{"compound": "rhombohedral Ba2Ca2Zn3As3F5", "space_group": "R-3m", "method": "HSE06 with independent particles", "electronic permittivity by independent particles on HSE06's bands": 6.10, "absorption coefficient at 193 nm on HSE06's bands [per μm]": 108.46}
{"compound": "orthorhombic NaCuO2", "space_group": "Cmcm", "system": "temperature: 300", "method": "r²SCAN+U", "lattice thermal conductivity in its best direction at 300 K by the Boltzmann equation in r2SCAN+U [W/(m K)]": 32.86, "mean lattice thermal conductivity with one isotope of each element at 300 K by the Boltzmann equation in r2SCAN+U [W/(m K)]": 14.98, "share of the heat-carrying phonons' scattering that is by four-phonon collisions at 300 K by the Boltzmann equation in r2SCAN+U [%]": 13.9, "free path beyond which half of the heat is carried at 300 K by the Boltzmann equation in r2SCAN+U [nm]": 16.9, "lattice thermal conductivity along a at 300 K by the Boltzmann equation in r2SCAN+U [W/(m K)]": 32.86, "lattice thermal conductivity along b at 300 K by the Boltzmann equation in r2SCAN+U [W/(m K)]": 5.10}
{"compound": "hexagonal NbSi2N4", "space_group": "P6_3/mmc", "method": "r²SCAN", "bulk modulus [GPa]": 106}
{"compound": "ScZr3Os4", "space_group": "Im-3m", "system": "spin-orbit: if heavy", "method": "the Boltzmann equation for a metal (r²SCAN, scaled by Ziman's formula, with PBEsol's spin-orbit correction)", "phonon-limited resistivity at 77 K by Ziman's formula in r2SCAN, with any correction for spin-orbit coupling [μΩ cm]": 0.47}
{"compound": "rhombohedral Hf3Be2C4", "space_group": "R-3m", "method": "r²SCAN", "density [g/cm³]": 10.39, "energy above competing phases [meV/atom]": 31, "cohesive energy [eV/atom]": 7.16, "states at Fermi level [per eV per atom]": 0.08}
{"compound": "cubic SrAlO3", "space_group": "Pm-3m", "system": "point defect V_O[0]", "method": "r²SCAN", "energy of a vacancy of the most electronegative element [eV]": -0.26, "change of the net moment by a vacancy [μB]": -2.01}
{"compound": "tetragonal Nb4NiGe", "space_group": "I422", "method": "r²SCAN, quasi-harmonic to first order", "mean linear thermal expansion at 300 K by r2SCAN [10⁻⁶/K]": 6.8, "mean linear thermal expansion from 300 to 1000 K by r2SCAN [10⁻⁶/K]": 7.2, "mean Grüneisen parameter at 300 K by r2SCAN": 1.64, "thermal pressure coefficient at 300 K by r2SCAN [MPa/K]": 3.96}
{"compound": "trigonal Be3AlN3", "space_group": "P-31m", "method": "HSE06", "calculated least direct gap [eV]": 5.57, "density [g/cm³]": 3.16}
{"compound": "monoclinic Ag6Sn3Ge3Si4P12", "space_group": "Cm", "method": "r²SCAN+rVV10", "volume [Å³/atom]": 19.9}
{"compound": "triclinic SmYbHf2Si8C3N11", "space_group": "P1", "method": "r²SCAN", "lattice thermal conductivity in its best direction at 300 K by the Boltzmann equation in r2SCAN [W/(m K)]": 2.05}
{"compound": "orthorhombic CdIn2SiN4", "space_group": "Pmn2_1", "method": "DD-r²SCANH with spin-orbit coupling", "excess of the least direct gap over the band gap by DD-r2SCANH [eV]": 0.29}
{"compound": "trigonal Hf14Zr2C9", "space_group": "P3m1", "method": "r²SCAN", "spin polarisation of the current, negative for the minority spin [%]": 0.00, "lowest plasma frequency of any direction [eV]": 0.70, "highest plasma frequency of any direction [eV]": 3.19, "resistivity times mean free path [10⁻¹⁶ Ω m²]": 23.8, "resistivity times mean free path, along the best axis [10⁻¹⁶ Ω m²]": 16.4, "resistivity times mean free path, along the worst axis [10⁻¹⁶ Ω m²]": 264.1}
{"compound": "cubic Nd3In2Al3O12", "space_group": "Ia-3d", "method": "r²SCAN", "change of the mean refractive index with pressure [10⁻³ per GPa]": -0.33, "largest stress-optic coefficient [per TPa]": 2.67, "largest acousto-optic figure of merit for longitudinal sound [10⁻¹⁵ s³/kg]": 0.21, "largest Brillouin figure n⁷p²/ρv [10⁻⁹ m² s/kg]": 3.3}
{"compound": "tetragonal ZrNb9", "space_group": "P4/m", "system": "(211) face", "method": "r²SCAN", "surface energy [J/m2]": 2.35}
{"compound": "orthorhombic AgCrVO3F3", "space_group": "P2_12_12_1", "method": "r²SCAN+U", "net moment [μB/atom]": 0.00}
{"compound": "monoclinic Cu4NiRh2SnO8", "space_group": "P2/m", "system": "temperature: 300", "method": "Boltzmann equation in r²SCAN+U", "remark": "without scattering by spins", "mean lattice thermal conductivity in r2SCAN+U at 300 K [W/(m K)]": 30.7, "lattice thermal conductivity in its worst direction at 300 K by the Boltzmann equation in r2SCAN+U [W/(m K)]": 26.05, "ratio of the best direction's lattice thermal conductivity to the worst's at 300 K by the Boltzmann equation in r2SCAN+U": 1.29}
{"compound": "KLi2Ba4Ru2H15", "space_group": "P-3m1", "method": "r²SCAN", "volume [Å³/atom]": 13.0}
{"compound": "PaTa2B3O12", "space_group": "C2/c", "method": "HSE06", "calculated band gap [eV]": 3.98}
{"compound": "Ti3TaFe2NiIrAs4", "space_group": "P2", "method": "r²SCAN", "density [g/cm³]": 8.90, "energy above competing phases [meV/atom]": 37, "cohesive energy [eV/atom]": 5.23}
{"compound": "monoclinic AgAuBr2", "space_group": "C2/m", "method": "HSEsol", "static permittivity": 6.9}
{"compound": "monoclinic Al2B5", "space_group": "C2/m", "method": "r²SCAN", "volume [Å³/atom]": 8.8}
{"compound": "γ-FeO(OH)", "space_group": "Cmc21", "system": "start: r²SCAN", "method": "G0W0@r²SCAN", "band gap by G0W0 from r2SCAN [eV]": 2.43, "least direct gap within one spin by G0W0 from r2SCAN [eV]": 2.58, "splitting of the conduction edge between the spins by G0W0 from r2SCAN [eV]": 0.00, "splitting of the valence edge between the spins by G0W0 from r2SCAN [eV]": 0.00}
{"compound": "half-Heusler HfCoSb", "method": "r²SCAN", "shear modulus [GPa]": 92, "Young's modulus [GPa]": 229, "expt.": "Young's modulus 192 GPa (sound velocities)"}
{"compound": "cubic Fe2AlS4", "space_group": "Fd-3m", "system": "double counting: fixed, bands: r2scan, kelvin: 600, wavelength: 5000", "method": "r²SCAN+DMFT at 600 K with no U on the anions and a fixed double counting", "paramagnet's gap in DMFT's optics [eV]": 0.0, "reflectance at 5000 nm by DMFT [%]": 67, "absorption coefficient at 5000 nm by DMFT [per μm]": 11.5, "weight of the conductivity under 0.5 eV by DMFT, as a share of the bands' [%]": 78, "solar absorptance of a flat surface by DMFT [%]": 70, "daylight transmittance of a metal's 10 nm film by DMFT [%]": 50}